Computed values

LiAlO2 (P41212), (001) surface, 7.8 Å film by DFT (PBE) => calculated E_g 3.78 eV
Al5InP6 (Cm), (010) surface, 5.9 Å film by hybrid DFT (HSE06) => calculated E_g 1.15 eV
LaYGeI2 (P2/m) by PBEsol0 => calculated E_g 1.21 eV
Al6AsP2Sb3 (P31m) by HSEsol => calculated E_g 0.89 eV
Mg2PBr (R3m), (11-20) surface, 12.7 Å film by DFT (PBE) => calculated E_g 0.99 eV
BiInSe3 (C2/m), two-dimensional structure, 1L by HSE06@PBE => calculated E_g 1.06 eV [observed: BiInSe3 (alloy, R-3m): band gap 0.85 eV (film, optical)]
ordered Zr0.5Ti0.5N (P4/mmm) by DFT (PBE) => calculated E_g 0.00 eV
Bi3Sb3Se3Te5S, two-dimensional structure by DFT-LDA => calculated E_g 0.75 eV
Fe2Co5, (100) film, about 8 Å thick ({310} on the underlying cubic axes), with Ru for the outermost Fe by PW91 => calculated E_g 0.00 eV
K3P(0001) surface (P6_3/mmc), film thickness 10.1 Å by HSE06@PBE => calculated E_g 0.80 eV
Mo2SeS3 (Cm) by hybrid DFT (HSE06) => calculated E_g 1.32 eV [observed: Mo2SeS3 (alloy, P63/mmc): optical gap 1.79 eV (1 layer, photoluminescence)]
ordered Mg0.5Zn0.5S0.5Se0.5(11-20) surface (P3m1), film thickness 10.0 Å by WC => calculated E_g 2.42 eV
wurtzite BP(10-10) surface (P6_3mc), film thickness 5.5 Å by HSE06+D3(BJ) => calculated E_g 1.70 eV [observed: bulk BP (zincblende, F-43m): band gap 2.1 eV (300 K)]
SrFe2As2 (I4/mmm) by WC (remark: doubtful) => calculated E_g 0.00 eV
ordered YSc0.5Ga0.5N2(11-20) surface (R3m), film thickness 4.9 Å by DFT (PBEsol) => calculated E_g 0.92 eV
CaCO, (100) film, about 9 Å thick, with Ge for the outermost C by DFT-LDA => calculated E_g 0.00 eV
KAgSiO3(001) surface (C2/c), film thickness 10.0 Å by PBE0@PBE => calculated E_g 4.30 eV
CuCrS2 (R3m) by hybrid DFT (HSE06) => calculated E_g 1.06 eV [observed: CuCrS2 (R3m): band gap 0.83 eV (nanostructure, UV-vis-NIR absorption)]
zinc-blende GaAs (F-43m) by PBE+D3(BJ) => calculated E_g 0.38 eV [observed: band gap 1.42 eV (zincblende, 298 K)]
BaSrRuSnO6 (I-4) by DFT (PBE) => calculated E_g 0.00 eV
Sr3ZrHfSnO9 (Amm2) by HSE06@PBE => calculated E_g 5.72 eV
2H beta-GaSe, two-dimensional structure, 2-layer by HSE06@PBE => calculated E_g 2.25 eV [observed: GaSe (P63/mmc): band gap 2.3 eV (film, 3 layers, 77 K, scanning tunnelling spectroscopy)]
ZnP2, (001)-cut slab, around 14 angstroms thick, outermost phosphorus swapped out for antimony by revTPSS => calculated E_g 1.31 eV
RbSO2F(001) surface (P2_1/m), film thickness 13.6 Å by PBE0@PBE => calculated E_g 6.46 eV
ordered In0.5Al0.5As0.5Sb0.5(11-20) surface (R3m), film thickness 8.6 Å by PBE+D3(BJ) => calculated E_g 0.90 eV
TaSi2 (Fddd) by DFT (PBE) => calculated E_g 0.00 eV [observed: TaSi2 (P6222): band gap 0 eV (a metal, no gap)]
CrMnTe2(11-20) surface (R3m), film thickness 6.6 Å by DFT (PBE) => calculated E_g 0.00 eV
alpha-GeSe (Pnma), sheet, 4 layers by HSE06@PBE => calculated E_g 1.40 eV [observed: GeSe (Pnma): band gap 1.26 eV (nanostructure, 4 layers, diffuse reflectance)]
ordered HgS0.5Se0.5(11-20) surface (P3m1), film thickness 8.5 Å by HSEsol => calculated E_g 1.60 eV
Ta2VC3 (Immm) by vdW-DF2 => calculated E_g 0.00 eV
FeCo2(0001) surface (P-3m1), film thickness 12.1 Å by DFT (PBE) => calculated E_g 0.00 eV
HgTiN2 (P3m1), (11-20) surface, 5.1 Å film by DFT (PBE) => calculated E_g 1.31 eV